Q: What does PBEsol give for Cu$_2$ReCo$_3$Si$_3$ (#38) (remark: doubtful: the cell isn't fully relaxed)?
A: The computed band gap is 0.00 eV.

Q: What does PBEsol give for the (110) face of quaternary Heusler MnRhCoSn (thickness t = 4.3 Å)?
A: The magnetic moment is 1.20 μB/atom.

Task: estimate the TASK result for KLi$_2$As (#59).
Answer: computed band gap 2.79 eV

Task: estimate the r2SCAN result for HfTiCu (#123).
Answer: formation energy -0.12 eV/atom

Task: estimate the SCAN result for the (11-20) surface of MgHgTe2 (P3m1) (9.2 Å film).
Answer: computed band gap 1.52 eV

Task: estimate the PBEsol+SOC result for the (100) face of H$_2$MnOCl$_2$ (#62) (thickness t = 4.4 Å).
Answer: magnetic moment 0.83 μB/atom

Q: What does PBEsol give for a (110) film of ScAg$_8$Zn$_2$ (~8 Å thick, indexed on the ordered crystal's axes, outermost Ag replaced by Au)?
A: The computed band gap is 0.00 eV.

As measured, Ca4IrO6 (R-3c) has an ordered moment of 0.42 μB (for Ir, 4 K, neutron powder diffraction).
Q: What does HSE06 give for Ca$_4$IrO$_6$ (#167)?
A: The computed gap between filled and empty levels is 0.987 eV and the largest spin moment on one atom is 0.688 μB.

Task: estimate the HSE06 result for substitutional cadmium on the tin site (CdSn) in MoSn$_2$ (#140) (site fraction 1/16).
Answer: substitution energy 1.04 eV

In the lab, GaS (P63/mmc) shows a formation enthalpy of -210 kJ/mol (298 K, thermochemical tables).
Task: estimate the rev-vdW-DF2 result for GaS (C2/m).
Answer: formation energy -0.71 eV/atom

Q: What does PBEsol give for substitutional erbium on the aluminum site (ErAl) (site 2 of 5) in Ga$_3$Al$_5$N$_7$P (#156) (site fraction 1/15) (remark: doubtful)?
A: The net spin moment of the cell is 2.441 μB and the largest spin moment on one atom is 2.580 μB.

Task: estimate the r2SCAN result for the (110) face of Ag$_4$Al (#87) (thickness t = 13.5 Å).
Answer: surface energy 1.16 J/m2

Q: What does HSE06 give for CaLa$_2$Ir (#166)?
A: The density of states within about 0.2 eV of the Fermi level is 0.834 states/eV per atom and the mean Fermi velocity is 3.881 10⁵ m/s.

Task: estimate the r2SCAN result for a neutral selenium-site vacancy (VSe) (site 2 of 6) in Pb$_6$SnSSe$_6$ (#8) (pure-element reservoirs, 42-atom supercell).
Answer: formation energy 2.55 eV

Q: What does r2SCAN give for La$_3$RhIn$_3$Si$_2$ (#157)?
A: The lattice constant a is 7.470 Å and the lattice constant c is 4.504 Å.

Task: estimate the r2SCAN+rVV10 result for neutral rhodium on the niobium site (RhNb) in Nb$_6$MnRh (#200) (supercell of 32 atoms) (remark: doubtful: the cells may be in different spin or electronic states, so their differences needn't come from the stated change).
Answer: density of states within about 0.4 eV of the Fermi level 0.927 states/eV per atom, spin polarisation near the Fermi level -11.62 %, net spin moment of the cell 8.54 μB and largest spin moment on one atom 3.374 μB

Q: What does rVV10 give for neutral tungsten on the selenium site (WSe) (site 4 of 7) in ordered W$_{0.75}$Mo$_{0.25}$S$_{0.25}$Se$_{1.75}$ (#6) (pure-element reservoirs, 24-atom supercell) (remark: doubtful)?
A: The formation energy is 5.59 eV.

Q: What does PET-MAD-S 1.6 (machine-learned potential) give for neutral sulfur on the cadmium site (SCd) (site 4 of 5) in ordered CdS$_{0.6}$Te$_{0.4}$ (#8) (pure-element reservoirs, 30-atom supercell)?
A: The formation energy is 2.62 eV.

Q: What does PBEsol+SOC give for the (001) face of UMn$_4$P$_2$ (#136) (thickness t = 5.4 Å) (remark: doubtful)?
A: The work function is 3.91 eV.

Q: What does r2SCAN+SOC give for substitutional cadmium on the indium site (CdIn) in Mg$_2$Ni$_3$In$_3$ (#193) (site fraction 1/12)?
A: The substitution energy is 0.55 eV.

Q: What does PBEsol give for the (010) face of IrAsTe (#29) (thickness t = 18.5 Å)?
A: The surface energy is 1.05 J/m2.

Task: estimate the LDA result for a sheet of RhTeBr (#12) (layer count 1).
Answer: ionization potential 5.53 eV

Q: What does r2SCAN give for substitutional gadolinium on the indium site (GdIn) in CdIn$_2$O$_4$ (#141) (site fraction 1/8)?
A: The net spin moment of the cell is 7 μB and the largest spin moment on one atom is 6.905 μB.

Task: estimate the optB88-vdW result for a neutral indium-site vacancy (VIn) in SrY$_3$In$_4$ (#123) (pure-element reservoirs, 32-atom supercell) (remark: doubtful: it includes the strain energy of another functional's geometry).
Answer: formation energy 1.41 eV